Task: estimate the DFT (PBEsol) result for Fe4C (space group Pm-3m) (in the unit cell of V4C).
Answer: magnetization M 2.00 μB per atom

Task: estimate the revPBE result for CdPtC2 (space group P4/nmm) (P = 15 GPa).
Answer: DOS near E_F (about ±0.2 eV) 0.070 states/eV per atom

Task: estimate the r2SCAN meta-GGA result for Sn3SiGe4 (space group P3m1).
Answer: cell parameter a 4.225 angstrom, c-axis length 13.91 angstrom, volumetric mass density 5.211 g/cm^3 and mean nearest-neighbour distance 2.548 angstrom

Q: What does DFT (PBE) give for Mn2ZnTe4 (space group Fd-3m) (+1.5% biaxial strain parallel to (111), zero out-of-plane strain) (remark: doubtful)?
A: The strain energy per atom is 3.477 meV per atom.

Q: What does DFT (PBE) give for ZrCoP2 (space group P4/nmm) (uniaxially strained by +3% along [001], zero transverse strain) (remark: without LO-TO splitting)?
A: The top zone-centre optical mode is 369 cm^-1.

Task: estimate the PET-OMat-S (machine-learned potential) result for CrTaP8 (space group C2).
Answer: lowest zone-centre optic mode frequency (negative when imaginary) 122.5 cm^-1

Task: estimate the PET-OMAD-S (machine-learned potential) result for IrSi2 (space group Fm-3m) (uniaxially strained by +2.4% along [001], zero transverse strain).
Answer: strain energy per atom 5.409 meV per atom and stress along the uniaxial loading direction (positive for tension) 4.814 GPa

Task: estimate the DFT (PBEsol) result for MnNb2O6 (space group P42/mnm).
Answer: maximum site-projected spin moment 3.840 μB

Q: What does DFT (PBE) give for IrMgP2 (space group R3m)?
A: The formation energy is -0.19 eV atom⁻¹.

Task: estimate the DFT (PBEsol) result for MoW3O12 (space group P4) (remark: doubtful).
Answer: directionally averaged hole effective mass (harmonic mean) 1.790 m_e

Q: What does PW91 give for Pt2GeSi (space group Pmc21) (+3% biaxial strain parallel to (001), zero out-of-plane strain)?
A: The DOS near E_F (about ±0.2 eV) is 0.283 states/eV per atom.

Task: estimate the HSE06 hybrid DFT result for TiHfS4 (space group Pc).
Answer: calculated smallest direct gap 1.441 eV

Q: What does SevenNet-l3i5 (machine-learned potential) give for RuHfSr2O6 (space group I4/m) (uniaxial strain ∥ [100]: +1.6%)?
A: The average volume per atom is 13.3 Å³/atom.

Task: estimate the optB88-vdW result for Nb2BiTaLi4O12 (space group R3) (uniaxial strain ∥ [0001]: +1.5%).
Answer: CBM effective mass 2.45 m_e

Task: estimate the DFT (PBEsol) result for Ni2GeSi (space group Pmc21).
Answer: cell parameter a 3.428 angstrom, unit-cell parameter b 5.628 angstrom, c-axis length 5.182 angstrom, volumetric mass density 7.245 g/cm^3, mean nearest-neighbour distance 2.293 angstrom and shortest Ni–neighbor distance in the first coordination shell 2.269 angstrom

Task: estimate the PET-OMat-S (machine-learned potential) result for NbAs (space group I41md).
Answer: average volume per atom 17.9 Å³/atom
In experiments on it, the volume is 17.39 Å³/atom (diffraction).